Mo4S4Se3Te (#6) by r2SCAN (remark: doubtful: it includes the strain energy of another functional's geometry) => formation energy from the elements -0.8 eV/atom
ordered SnS0.75Se1.25 (#8), +2% (100) biaxial strain by PBE+D3(BJ) => a-axis lattice constant 24.16 Å, b 3.855 Å, c-axis lattice parameter 6.663 Å, ρ_calc 5.367 g/cm³, mean nearest-neighbor separation 2.667 Å, d_min(Sn–first shell) 2.608 Å
ClNi2P (#115), +3% (001) biaxial strain, out-of-plane dimension fixed by MACE-MPA-0 (machine-learned potential) => lowest ω_opt(Γ) (< 0 if imaginary) 88.43 cm⁻¹
lanthanum dihydride (LaH2) (#225), cell parameters taken from LuH2 by r2SCAN => lowest ω_opt(Γ) (< 0 if imaginary) 1223 cm⁻¹
CaF2-type nickel disilicide, at a pressure of 4.5 GPa by GFN1-xTB (tight binding) => lowest ω_opt(Γ) (< 0 if imaginary) 198.5 cm⁻¹
HfO8Sn3 (#65) by GLLB-SC => theoretical direct gap Eg,dir 4.228 eV
GaNO4 (#82), cell parameters taken from AlNO4 by PBEsol => theoretical direct gap Eg,dir 5.023 eV
FH2Tl (#123), cell parameters taken from InH2F by PBE => electronic DOS in a window of about ±0.2 eV centered on the Fermi energy 0.085 states/eV per atom
In9La11Ni4 (#65) by PBE => a-axis lattice constant 15.13 Å, b 22.65 Å, c-axis lattice parameter 3.833 Å [measured: a = 15.017 Å (polycrystal, powder X-ray diffraction, on the paper's own axes)]
tin monoxide (SnO), two-dimensional structure, +0.5% in-plane biaxial strain by PET-OMAD-S (machine-learned potential) (remark: doubtful: it relaxed to a cell whose proportions differ from the given one's by over 8%; without LO-TO splitting) => highest phonon wavenumber at q = 0 (without LO–TO splitting) 564 cm⁻¹
FeCo2Te4 (C2/m), at 5 GPa by PBE => volume per atom 19 Å3/atom
ordered NiGe0.5Si0.5 (#11) by PBE => electronic DOS in a window of about ±0.2 eV centered on the Fermi energy 0.287 states/eV per atom
Cs2Se3 (#36) by PBEsol => B0 12 GPa
ordered CdSe0.375Te0.625 (#6), Pm atomic arrangement with 50% mixed pairs by LDA => energy measured from that of the Pm ordering with an unlike-pair fraction of 46% -4.619 meV/atom
IrCu3 (R-3m) by SevenNet-0 (machine-learned potential) => lowest ω_opt(Γ) (< 0 if imaginary) 57.30 cm⁻¹
lanthanum zirconate (La2Zr2O7) (#227), -2.4% uniaxial strain parallel to [001] by PET-OMAD-S (machine-learned potential) => volume per atom 14 Å3/atom [measured: unstrained La2Zr2O7 (Fd-3m): volume = 14.35 Å³/atom (diffraction)]
ilmenite-type zinc metasilicate (#148) by PBEsol (remark: doubtful) => orientationally averaged effective hole mass (harmonic average) 2.467 m₀
Co4Fe9Mn3 (#47), -0.75% uniaxial strain parallel to [001] by PBE => volume per atom 11 Å3/atom
CuInPt2 (#123), +2% uniaxial strain parallel to [100] by PBEsol (remark: doubtful) => average Fermi velocity 5.600 10⁵ m/s
NaSn3 (#221) by PET-MAD-S 1.6 (machine-learned potential) => lowest ω_opt(Γ) (< 0 if imaginary) -40.45 cm⁻¹
ordered Si0.5Ge0.5 (#40), +1.6% strain along [100], no Poisson relaxation by GFN1-xTB (tight binding) => strain energy per atom 2.382 meV/atom, uniaxial normal stress (compression negative) 2.038 GPa
lanthanum yttrium oxide (LaYO3) (#156), +1% (0001) biaxial strain by PBEsol => volume per atom 15 Å3/atom
Ge2PbSi (#156), -2.4% uniaxial strain parallel to [1-100] by MACE-MPA-0 (machine-learned potential) => strain energy per atom 2.814 meV/atom, uniaxial normal stress (compression negative) -1.411 GPa
CGePb6 (#8) by PBEsol => electronic DOS in a window of about ±0.2 eV centered on the Fermi energy 0.401 states/eV per atom